In experiments on Ca5Si3 (I4/mcm), the volume is 27.13 Å³/atom (diffraction) and the density is 2.22 g/cm³ (Cr5B3 type, single crystal, X-ray density). When Ca$_5$Si$_3$ (space group I4/mcm) is calculated with DFT-r2SCAN, the zero point swelling is 0.57 % of volume, the volume at 300 K is 27.34 Å³/atom, the density at 300 K is 2.16 g/cm³, the static bulk modulus is 43 GPa, the bulk modulus at 0 K is 42 GPa and the bulk modulus at 300 K is 41 GPa. We ran DFT-r2SCAN on Ba3CaGe2O6 (space group P-3m1) and found that its calculated band gap is 2.49 eV. When CuLa$_3$GeS$_7$ (space group P6$_3$) is calculated with DFT-r2SCAN, the isochoric specific heat at 298 K is 0.353 J/(g K). We ran r2SCAN+rVV10 on HfTiS6 (space group Pm) and found that its nearest neighbours (S–S) is 2.03 Å, its nearest neighbours (Ti–S) is 2.49 Å and its nearest neighbours (Hf–S) is 2.55 Å.